* CsBeBr₃ in R3m, rhombohedral, neutral Br-site vacancy (V_Br), 35-atom supercell, elemental reference states: r²SCAN (remark: doubtful: it includes the strain energy of another functional's geometry) energy of formation 3.92 eV
* Pb₄TeSO₁₀ in Cm, monoclinic: AM05 CBM effective mass 0.54 m_0
* SrMg2ScAu4 in R-3m, neutral Au-on-Mg antisite, 32-atom cell: DFT-LDA electronic DOS in a window of about ±0.4 eV centered on the Fermi energy 0.510 states/eV per atom
* Sr₉In₃O₂ in P3̄m1, trigonal: HSE12 electronic DOS in a window of about ±0.4 eV centered on the Fermi energy 0.658 states/eV per atom
* (112̄0) Ba₂AuCuAs₂ surface in P6̄m2, hexagonal, slab thickness = 8.8 Å: vdW-DF-C09 valence band maximum below the vacuum level 3.10 eV
* Rb₂AgCuBr₄Cl₂ in I4/mmm, tetragonal, neutral Cu-on-Ag antisite (Cu_Ag), 40-atom supercell, elemental reference states: r²SCAN energy of formation -0.25 eV
* CaRh2In in R-3m: mBEEF electronic DOS in a window of about ±0.4 eV centered on the Fermi energy 0.779 states/eV per atom
* Ga2Al2AsSb3 in Pm, S substituting for As (next to 1 Al and 3 Ga), 1 in 4: PET-OMat-S+D3(BJ) (machine-learned potential) ΔE_sub -0.28 eV
* ordered Sn₀.₅Si₀.₅O₂ in Pmmm, orthorhombic: LDA+U cell volume per atom 10.1 Å³/atom
* Cu3Au-type TiPt₃, In substitutional on Ti (In_Ti), 1 in every 8 substituted: HSE (remark: doubtful) ΔE_sub 1.21 eV
* (001) Mg₂GeSi₂O₈ surface in C2/m, monoclinic, slab thickness = 22.9 Å: rigid-ion Morse (force field) E_surf 1.82 J m⁻²
* LiO2 in Pa-3, (001) surface, 4.8 Å film: rev-vdW-DF2 WF 5.58 eV
* Ga4NAs3 in Amm2, Zn substituting for Ga (next to 2 N), 1 in 16: optPBE-vdW (remark: doubtful: it includes the strain energy of another functional's geometry) ΔE_sub 0.01 eV
* BaScP₂O₈ in P3̄m1, trigonal, Si substitutional on P (Si_P), 1 in every 6 substituted: PET-OMat-S (machine-learned potential) ΔE_sub 1.64 eV
* RhCo2Pt, (100) film, about 7 Å thick: r²SCAN WF 4.69 eV
* Mg4Ag3Ga in P4/mmm, In substituting for Mg (8-fold site), 1 in 16: r²SCAN lattice parameter a 3.323 Å, length of lattice vector c 13.22 Å, mean distance between the dopant and its 8 nearest neighbours 2.932 Å, change in average atomic volume 0.461 %
* Sc₅Si₃ in P6₃/mcm, hexagonal, Nb substitutional on Sc (Nb_Sc) (8-fold site), 1 in every 30 substituted: HSE electronic DOS in a window of about ±0.4 eV centered on the Fermi energy 0.426 states/eV per atom
* Li₅NBr₂ in Immm, orthorhombic, neutral N-on-Br antisite (N_Br), calculated in a cell of 40 atoms: r²SCAN mean outward relaxation of the nearest neighbours around the defect -0.523 Å, maximum change in position of a host atom 0.714 Å
* (101) Cr₅Al surface in P4/mmm, tetragonal, slab thickness = 10.9 Å: BLYP (remark: doubtful) magnetic moment per atom 0.84 μ_B/atom
* Pd₁₃In₃ in Amm2, orthorhombic: r²SCAN electronic DOS in a window of about ±0.4 eV centered on the Fermi energy 0.753 states/eV per atom
* Ba₂ZnBi₂ in Cmc2₁, orthorhombic, Sn substitutional on Bi (Sn_Bi) (8-fold site), 1 in every 12 substituted: r²SCAN+D3(BJ) ΔE_sub 1.11 eV
* YTlSSe in P63mc: SevenNet-0 (machine-learned potential) elastic stiffness constant C44 13.70 GPa, ν_H 0.312, v_L (polycrystal) 3.245 km/s, aggregate shear-wave velocity V_S 1.697 km/s, θ_D^el 185.8 K
* martensitic NbCo₂Sn, neutral Sn-site vacancy (V_Sn) (14-fold site), 32-atom supercell, elemental reference states: GGA-PBEsol energy of formation 2.74 eV
* Li₂CaZrAs₄ in P4mm, tetragonal: PET-OMAD-S (machine-learned potential) G_Hill 33.74 GPa, E_Hill 86.21 GPa, elastic stiffness constant C11 106.2 GPa, elastic stiffness constant C12 83.01 GPa, elastic stiffness constant C13 32.10 GPa, elastic stiffness constant C33 91.86 GPa
* Sr₂Ir₄SnSb₃ in C222, orthorhombic, Cd substitutional on Sb (Cd_Sb) (5-fold site), 1 in every 9 substituted: GGA-PBEsol electronic DOS in a window of about ±0.4 eV centered on the Fermi energy 0.522 states/eV per atom
* Au₄Ag₂Cd₃ in C2/m, monoclinic: BEEF-vdW electronic DOS in a window of about ±0.4 eV centered on the Fermi energy 0.323 states/eV per atom
* (010) SnZnO₂ surface in Pm, monoclinic, slab thickness = 15.3 Å: HSE03 electron affinity 2.94 eV
* GaAlO₃ in Cm, monoclinic, neutral O-site vacancy (V_O) (site 1 of 9), calculated in a cell of 30 atoms: DFT-LDA calculated widest gap in the density of states around E_F 2.812 eV, calculated energy of the lowest unoccupied state relative to the highest occupied state 2.812 eV; vs measured: GaAlO3 (alloy, R-3c): band gap 6.45 eV (film, XPS energy-loss onset)
* Li₂Ba₂SbBi in P6̄m2, hexagonal, Ni substitutional on Li (Ni_Li) (next to 3 Bi), 1 in every 8 substituted: r²SCAN+rVV10 (remark: doubtful: the run may have ended in a false, metastable or unconverged electronic or spin state) cell spin magnetic moment 0.901 μB, largest on-site spin moment 0.653 μB
* Sc4Ir2Rh in R-3m: HSE12s calculated band gap 0.00 eV
* Rb₅CuO₂Te in P4/mmm, tetragonal: RS-DDH calculated band gap 3.08 eV
* MgY₃Ag₄ in P4/mmm, tetragonal, Sr substitutional on Y (Sr_Y) (site 3 of 3), 1 in every 12 substituted: rev-vdW-DF2 (remark: doubtful: it includes the strain energy of another functional's geometry) ΔE_sub 0.43 eV